AsO2 (C2/c)
functional: PET-OMat-S (machine-learned potential)
κl,avg (300 K): 5.695 W/m·K
lattice thermal conductivity (κxx + κyy + κzz)/3 at room temperature with one isotope per element: 5.696 W/m·K

half-Heusler TaPtGa
functional: DFT-r2SCAN
νH: 0.323
speed of sound (longitudinal, polycrystalline): 4.688 km/s
aggregate shear-wave velocity VS: 2.397 km/s
Debye temperature ΘD from the average sound velocity: 304.0 K

Cd2Zn3S2Se3 (R3m), -1% biaxial strain in the (11-20) plane
functional: DFT-r2SCAN
remark: without LO-TO splitting
top zone-centre optical mode: 330 cm-1

Ga5N3As2 (R3m), constrained to the Ga5N3P2 lattice
functional: r2SCAN+SOC
electronic density of states near the Fermi level (within about 0.2 eV): 0.047 states/eV per atom

VMo3 (Immm)
functional: DFT-HSE06
computed band-gap energy: 0.00 eV

WOCl4 (I4), -1% biaxial strain in the (001) plane
functional: DFT (LDA)
mean atomic volume: 20.3 Å^3/atom
measured: unstrained WOCl4 (I4): volume 23.94 Å³/atom (diffraction)

GaAl3N2As2 (Cmm2)
functional: SCAN+rVV10
electronic density of states near the Fermi level (within about 0.4 eV): 0.137 states/eV per atom

La2CoAg3Si4 (C222)
functional: SevenNet-0 (machine-learned potential)
remark: not the ground state
mean atomic volume: 19.1 Å^3/atom

TaMo4CN4 (P3m1)
functional: DFT-r2SCAN
E_form: -0.58 eV/atom

KBaRu2O6 (Pmmm), constrained to the KBaTi2O6 lattice
functional: DFT-PBEsol
electronic density of states near the Fermi level (within about 0.2 eV): 0.709 states/eV per atom
electron spin polarization in an energy window around EF: 26.47 %
maximum local spin moment: 0.702 μ_B

Cs3Au2Br (P4/mmm)
functional: DFT-PBEsol
static dielectric constant κ: 8.8

B5N2P2As (Imm2)
functional: DFT-r2SCAN
computed minimum vertical band gap: 1.077 eV

Mg4RhCd (P4/mmm)
functional: AM05
electronic density of states near the Fermi level (within about 0.2 eV): 0.332 states/eV per atom

Zn3STe2 (Imm2)
functional: DFT-PBEsol
remark: without LO-TO splitting
top zone-centre optical mode: 302 cm-1

Ge5Si2C (Cmm2), under an applied pressure of 4 GPa
functional: DFT-HSE06
lowest zone-center optical phonon frequency (negative if imaginary): 91.13 cm-1

Y2PtAu (P4/mmm)
functional: DFT-PBEsol
bulk resistivity at room temperature: 24.8 μΩ·cm